Computed values

DFT-r2SCAN run on Al3AuNb2 (No. 194) finished: V/N = 16 Å³/atom
DFT-r2SCAN run on Ag3Zn2 (No. 43) finished: V/N = 16 Å³/atom
r2SCAN+rVV10 run on AlAs3Ca3 (No. 64) finished: V/N = 25 Å³/atom
r2SCAN+rVV10 run on Tl2NpI2Br4 (C2/m) finished: V/N = 37 Å³/atom
DFT-r2SCAN run on Mn3Nb2Sc (No. 123) finished: V/N = 17 Å³/atom
DFT-r2SCAN run on NbV2W (P4/mmm) finished: V/N = 15 Å³/atom
DFT-r2SCAN run on AgMoO6Sr2 (No. 14) finished: V/N = 14 Å³/atom
r2SCAN+rVV10 run on In2Se4SnU (No. 10) finished: V/N = 29 Å³/atom
r2SCAN+rVV10 run on Ba2AuP (Fm-3m) finished: V/N = 30 Å³/atom
r2SCAN+U run on FeNiO3 (No. 146) finished: V/N = 10 Å³/atom
DFT-r2SCAN run on BaLi2Mg2Si2 (No. 166) finished: V/N = 23 Å³/atom; vs measured: volume 22.52 Å³/atom (293 K, diffraction)
DFT-r2SCAN run on In2IrLa (No. 63) finished: V/N = 23 Å³/atom
r2SCAN+U run on CrMn3Ni2O24P6 (No. 1) finished: V/N = 12 Å³/atom
r2SCAN+rVV10 run on Bi2S6Tl2U (No. 12) finished: V/N = 29 Å³/atom
r2SCAN+rVV10 run on Zn2PtBr8 (C2/m) finished: V/N = 29 Å³/atom
r2SCAN+rVV10 run on Ce2Cs2Se5 (No. 64) finished: V/N = 31 Å³/atom
DFT-r2SCAN run on TiMoIr6 (P4/mmm) finished: V/N = 14 Å³/atom
r2SCAN+U run on FeMo2O8Tl (No. 62) finished: V/N = 16 Å³/atom
DFT-r2SCAN run on Ag8S6Ti (No. 31) finished: V/N = 20 Å³/atom; vs measured: Ag8S6Ti (Pna21): volume 19.98 Å³/atom (diffraction)
DFT-r2SCAN run on AsNNp2O (No. 156) finished: V/N = 18 Å³/atom
DFT-r2SCAN run on CrPt6Zn (No. 123) finished: V/N = 15 Å³/atom
DFT-r2SCAN run on AgGeS2 (No. 31) finished: V/N = 22 Å³/atom
r2SCAN+rVV10 run on Ba2InN (No. 63) finished: V/N = 30 Å³/atom
r2SCAN+rVV10 run on TlAgTcCl6 (P-31c) finished: V/N = 28 Å³/atom